compound, symmetry, functional, result, measured
lanthanum mononitride, Pmmn, DFT (r2SCAN), second-order elastic constant C11 204 GPa; second-order elastic constant C12 93.2 GPa; second-order elastic constant C13 59.7 GPa; second-order elastic constant C22 203 GPa; second-order elastic constant C23 87.6 GPa; second-order elastic constant C33 202 GPa, -
Sr(NO3)2, Pa-3, DFT (r2SCAN), second-order elastic constant C11 48.5 GPa; second-order elastic constant C12 31.5 GPa; second-order elastic constant C44 19.5 GPa, "C11 42.55 GPa (293 K, ultrasonic), C12 29.21 GPa (cubic, single crystal, 293 K), C44 15.9 GPa (cubic, single crystal, 293 K)"